At the MACE-MPA-0 (machine-learned potential) level, Mo2Ti2S7Se in P3m1 (remark: doubtful: it includes the strain energy of another functional's geometry) shows a formation energy of -0.9 eV per atom.
At the PBEsol level, rhombohedral NbHfCN in R3m (keeping the VHfCN lattice) shows a mean distance to the nearest neighbour of 2.159 Å and a mean distance from the Nb site to its 6 nearest neighbours of 2.159 Å.
In the lab, unstrained ZrO2 (P42/nmc) shows a volume of 11.13 Å³/atom (diffraction). According to PBEsol, ZrO2 in P42/nmc (+2% uniaxial strain along [110]) has a volume of 11 Å³ per atom.
At the TPSS level, tetragonal NiCoSi2 in P4/mmm shows a density of states within about 0.2 eV of the Fermi level of 0.505 states/eV per atom and a mean Fermi velocity of 4.005 10⁵ m/s.
At the rVV10 level, AuCu2Pt in F-43m shows a formation energy of 0.0 eV per atom.
In experiments on unstrained Sb2SeTe2 (rhombohedral tetradymite-type, R-3m), the highest zone-centre phonon is 168 cm⁻¹ (300 K, polarised micro-Raman). At the LDA level, tetradymite-type Sb2SeTe2 (uniaxially strained by +1.2% along [0001]) (remark: without LO-TO splitting) shows a highest zone-center phonon frequency of 182 cm⁻¹.
In experiments on W0.5Mo0.5SSe (alloy, P63/mmc), the optical gap is 1.74 eV (nanostructure, UV-Vis absorbance). According to HSE06@PBE, hexagonal ordered W0.5Mo0.5SSe in P-6m2 (ε_biax = -2.4% in the (0001) plane) has a theoretical band gap of 1.5 eV.
At the PBEsol level, orthorhombic YScBN3 in Imm2 (remark: doubtful) shows a hole mass (harmonic mean over directions) of 0.694 m_e.
At the PBE level, monoclinic YScTa2O8 in C2 shows a mean distance from the Sc site to its 8 nearest neighbours of 2.292 Å.
Experiment gives unstrained LiCoO2 (R-3m) a highest zone-centre phonon of 594 cm⁻¹ (powder, Raman mapping). According to PET-OMAD-S (machine-learned potential), layered LiCoO2 (+1.5% uniaxial deformation along [0001], cell otherwise fixed) (remark: without LO-TO splitting) has a highest zone-center phonon frequency of 588 cm⁻¹.
According to PET-OMat-S (machine-learned potential), orthorhombic ordered Nb0.75Ta0.25Si2 in C222 (remark: without LO-TO splitting) has a highest zone-center phonon frequency of 410 cm⁻¹.
According to PBE, hexagonal ZrRuBi in P-62m (4 GPa) has a density of states within about 0.2 eV of the Fermi level of 0.645 states/eV per atom.
At the PBEsol level, cuprite (Cu2O) (ε_biax = +0.75% in the (001) plane) shows an energy relative to the unstrained cell of 0.175 meV/atom and a mean in-plane stress, positive in tension of 0.318 GPa.
According to PBEsol, hexagonal HfW3C2 in P6_3/mmc (ε_biax = +1% in the (0001) plane) has a strain normal to the (0001) plane of -0.939 %.
At the PBEsol+D3(BJ) level, trigonal Cd2AsCl in P3m1 shows a volume of 27 Å³ per atom.
At the r2SCAN level, monoclinic KCoSn3O8 in Cm shows a largest spin moment on one atom of 0.000 μB.
According to PBE, a sheet of CuSnO2 (remark: doubtful) has a density of states within about 0.2 eV of the Fermi level of 0.245 states/eV per atom.
At the GLLB-SC level, cubic ordered Y2Mg0.5Zn0.5Se4 in F-43m (0.5 GPa) shows a theoretical band gap of 1.8 eV.
At the PET-OMat-S (machine-learned potential) level, orthorhombic Fe5Ni in Cmmm shows a volume of 12 Å³ per atom.
According to PBE, hexagonal TiReSi in P-62m has a theoretical band gap of 0.0 eV.
According to PBE, hexagonal ReFeAs in P-62m has a density of states within about 0.2 eV of the Fermi level of 0.700 states/eV per atom, a spin polarisation near the Fermi level of 24.14 % and a largest spin moment on one atom of 0.330 μB.
Measurements on Ag2PbGeS4 (phase not stated) find a formation enthalpy of -303.6 kJ/mol (298 K, saturated solid solution based on the compound, extrapolated from 240-290 C, EMF). According to PBE, monoclinic Ag2PbGeS4 in C2/m has a formation energy of -0.2 eV per atom.
According to PBEsol, monoclinic ordered GeS0.5Se1.5 in C2 (ε_biax = +1.2% in the (001) plane) has a hole mass (harmonic mean over directions) of 0.459 m_e, an energy relative to the unstrained cell of 0.805 meV/atom and a mean in-plane stress, positive in tension of 0.453 GPa.
At the PET-OMat-S (machine-learned potential) level, monoclinic PdNi3GeSi3 in Pm shows a shear modulus (Hill average) of 55.22 GPa, a Young's modulus (Hill average) of 147.4 GPa, a Poisson's ratio (Hill average) of 0.335, a longitudinal speed of sound in a polycrystal of 5.679 km/s, a transverse speed of sound in a polycrystal of 2.832 km/s and an elastic Debye temperature of 399.8 K.
At the PBEsol level, monoclinic ordered Na0.75Li0.25NbO3 in C2 (ε_biax = +1.5% in the (001) plane) shows a volume of 14 Å³ per atom.
According to PBEsol, orthorhombic NbTi3C2Si2 in Pmm2 (ε_biax = -0.5% in the (010) plane) has a volume of 13 Å³ per atom.
According to PET-OMAD-S (machine-learned potential), hexagonal RuSi in P6_3/mmc has a volume of 16 Å³ per atom.
Experimentally, MgO (Fm-3m) has an electronic permittivity of 2.95 (square of refractive index) and a refractive index of 1.74 (at 589 nm). According to PBEsol, MgO in P42/mnm has a lowest optical phonon at the zone centre (negative if imaginary) of 103.5 cm⁻¹, a mean electronic relative permittivity of 2.946, a long-wavelength refractive index (mean over directions) of 1.716 and a birefringence (extraordinary less ordinary index) of -0.018.
According to PBE, a sheet of PbGeO2 has an electron affinity of 2.2 eV.
According to PBE+U, MnZn2VF10 in P21/c has a net magnetic moment of 0.4 μB per atom.
According to PBE, a 2D form of AgGaSeTe (keeping the InGaSeTe lattice) has a density of states within about 0.2 eV of the Fermi level of 0.635 states/eV per atom.
At the PBEsol level, 3C-SiC in F-43m (+3% biaxial strain in the (001) plane) shows a lowest optical phonon at the zone centre (negative if imaginary) of 749.4 cm⁻¹.